Formula & Symmetry & experiment & Functional & Bulk modulus [GPa] \\
\hline
cubic ZrN & - & bulk modulus = 248 GPa & PBE & 251 \\
rock-salt CsBr & - & CsBr (B2 (CsCl-type), Pm-3m): bulk modulus = 15.7 GPa & PBEsol & 13 \\
hexagonal TiCo$_{6}$Si$_{6}$ & No. 191 & - & PET-OMat-S (machine-learned potential) & 204 \\
monoclinic Mg$_{6}$Al$_{2}$ScGaO$_{12}$ & No. 6 & - & MACE-MPA-0 (machine-learned potential) & 143 \\
orthorhombic HfZr$_{3}$ & No. 44 & - & PET-OMAD-S (machine-learned potential) & 91 \\
orthorhombic PdNiGe & No. 38 & - & PBE & 159 \\
orthorhombic Al$_{4}$In$_{4}$Sb$_{7}$As & No. 42 & - & PET-OMAD-S (machine-learned potential) & 47 \\
Ta3Zr2NbN3 & Cm & - & MACE-MPA-0 (machine-learned potential) & 234 \\
hexagonal Ga$_{3}$Nb$_{3}$N$_{8}$ & No. 174 & - & SevenNet-l3i5 (machine-learned potential) & 131 \\
cubic CuPt$_{3}$Al$_{12}$ & No. 229 & - & PET-OMat-S (machine-learned potential) & 127 \\
Hf2SnSiO8 & I-4m2 & - & PBEsol & 212 \\
InGaAl6P6As2 & Cm & - & PET-MAD-S 1.6 (machine-learned potential) & 74 \\